Simulation summary

[MACE-MPA-0 (machine-learned potential)] Ga₂InPd₈ in Immm, substitutional Au on the Pd site (next to 2 Ga, 2 In and 7 Pd), 1 out of 24: ΔE_sub = 0.19 eV
[PBEsol] Ir₄As₄Te₃Se in R3: average volume per atom = 19.1 A^3/atom
[GW (G₀W₀@r2SCAN)] SiSSe in C2/m, substitutional As on the S site, As doping level: 25%: calculated largest gap near E_F = 1.999 eV, calculated gap between the highest occupied and lowest unoccupied levels = 1.999 eV
[GFN1-xTB (tight binding)] Ga₆AsP₅ in R3: average volume per atom = 22.7 A^3/atom
[r²SCAN] SbAlTe3 in P21/m, (010) surface, 4.0 Å film: surface energy per unit area = 0.12 J/m²
[r²SCAN] Bi₄Sc₅Se(001) surface in I4/mmm, 14.6-Å-thick slab: N(E) within ~0.2 eV of E_F = 0.265 states/eV per atom
[PBEsol] Ni₃Pt₄Ta₂, (001) film, thickness ≈ 8 Å, indices referred to the ordered cell, Ru substituted for the outermost Ni: workfunction = 4.57 eV
[BEEF-vdW] SnNiBaGe₂ in I4mm, substitutional Ag on the Ni site, 1 out of 5: N(E) within ~0.4 eV of E_F = 0.404 states/eV per atom
[DD-RSH-CAM] β-PbO in Pbcm, Pd substituting for Pb, 1 in 16: calculated largest gap near E_F = 3.102 eV, calculated gap between the highest occupied and lowest unoccupied levels = 3.102 eV [experimental value: undoped PbO (massicot (β), Pbcm): band gap 2.8 eV (approximate value)]
[r²SCAN] GaNi₁₄Ta in P4/mmm, substitutional Pd on the Ni site (site 1 of 5), 1 out of 28: unit-cell parameter a = 5.030 Å, c-axis lattice parameter = 7.080 Å, average of the 12 shortest interatomic distances from the doping site = 2.545 Å, volume change per atom = 1.284 %
[PET-MAD-S 1.6 (machine-learned potential)] SrRhO6At in P312: bulk elastic modulus = 92 GPa
[optPBE-vdW] Zn₅Cu₄Ba₂ in C2/m: calculated bandgap = 0.00 eV
[r²SCAN] In₃AgTi₄ in I4/mmm, neutral In-on-Ti antisite, 32 atoms per supercell, pure elements as reference: formation energy = 0.51 eV
[HSE06] chalcopyrite AgAlSe2 in I-42d: calculated bandgap = 2.33 eV [experimental value: band gap 2.55 eV]
[SG4] Cs2CaClI3 in Immm, (010) surface, 9.1 Å film (remark: doubtful: it includes the strain energy of another functional's geometry): surface energy per unit area = 0.12 J/m²
[HSE06] V₂RuBaO₈(10-10) surface in P-3m1, 14.3-Å-thick slab: N(E) within ~0.2 eV of E_F = 0.175 states/eV per atom, spin polarization around the Fermi energy = 75.64 %, maximum site-projected spin moment = 1.477 Bohr magnetons
[PET-OMat-S (machine-learned potential)] In2GaAlSb4 in P-4m2, neutral Ga-on-In antisite, 32-atom cell, from the pure elements: formation energy = -0.04 eV
[vdW-DF-cx] Rh₇Cr₃(100) surface in C2/m, 13.2-Å-thick slab (remark: not the ground state; doubtful: it includes the strain energy of another functional's geometry): surface energy per unit area = 3.01 J/m²
[HSE06+D3] GaAgP₂S₆ in C2: 50th-percentile optical transition energy = 7.036 eV
[optB88-vdW] Al₅In₂Sb₇ in I-4m2: calculated largest gap near E_F = 0.638 eV, calculated gap between the highest occupied and lowest unoccupied levels = 0.638 eV
[r2SCAN+rVV10] L12 Ni₃Mn in Pm-3m, substitutional Cd on the Mn site, 1 out of 8: ΔE_sub = 1.64 eV
[r²SCAN] Fe8Zn in I4/mmm, (110) surface, 11.9 Å film: surface energy per unit area = 2.60 J/m²
[PBEsol] GdCoSi3 in I4mm, (100) surface, 4.0 Å film: net magnetization = 1.42 Bohr magnetons per atom
[r2SCAN+D3(BJ)-ATM] VHfSi₂O₇ in C2, substitutional F on the O site (site 1 of 4), 1 out of 21: calculated largest gap near E_F = 1.454 eV, calculated gap between the highest occupied and lowest unoccupied levels = 0.000 eV
[r²SCAN] angelellite (Fe₄As₂O₁₁) in P-1 (remark: not the ground state): unit-cell parameter a = 5.060 Å, cell parameter along the b axis = 6.519 Å, c-axis lattice parameter = 6.613 Å, mass density = 4.758 g/cm^3, ⟨d_NN⟩ = 1.778 Å, avg. distance from As to its 4 NNs = 1.703 Å [experimental value: a = 6.461, b = 6.594, c = 5.036 Å (X-ray diffraction, on the paper's own axes), density 4.862 g/cm³ (angelellite, X-ray density from cell)]
[vdW-DF2] MnCo8 in I4/mmm, (001) surface, 6.9 Å film: net magnetization = 1.86 Bohr magnetons per atom
[PBEsol] In3AlAsSb3 in P3m1, Zn substituting for Al, 1 in 4: ΔE_sub = 0.34 eV
[r²SCAN] VRu3Ge2 in P4/mmm, (101) surface, 5.7 Å film: N(E) within ~0.2 eV of E_F = 0.781 states/eV per atom, maximum site-projected spin moment = 0.000 Bohr magnetons
[r²SCAN] Lu₇LaSi₈O₂₈ in P1: average volume per atom = 11.9 A^3/atom
[AM05] MgZr3O in Pm-3m, N substituting for O, 1 in 8 (remark: doubtful: it includes the strain energy of another functional's geometry): ΔE_sub = 0.99 eV
[HSEsol] Ni₅SiSe₂ in I4/mmm, sheet, 1 layer thick: calculated bandgap = 0.00 eV
[r²SCAN] Y₂NBi(100) surface in P4/nmm, 4.5-Å-thick slab: surface energy per unit area = 0.96 J/m²